Simulation summary

crystal & symmetry & system & observed & functional & result \\
\hline
delafossite CuRhO2 & R-3m & (0001) plane strained biaxially by +1.6% & CuRhO2 (R-3m): optical gap = 1.9 eV (roughly, at an unstated temperature, by diffuse reflectance, on a powder) & revTPSS & calculated band gap 0.8 eV \\
rock-salt rubidium bromide & Fm-3m & pressurized to 1.5 GPa & RbBr (Fm-3m) at ambient pressure: volume = 40.65 Å³/atom (diffraction) & DFT-PBE & volume 39 Å³/atom \\
alpha-thallium & - & - & - & DFT-r2SCAN & density of states within about 0.2 eV of the Fermi level 0.412 states/eV per atom; mean Fermi velocity 11.31 10⁵ m/s \\
InP (indium phosphide) & - & - & band gap = 1.35 eV (cubic (-43m)) & GW (G0W0 from PBE) & calculated smallest direct gap 1.305 eV \\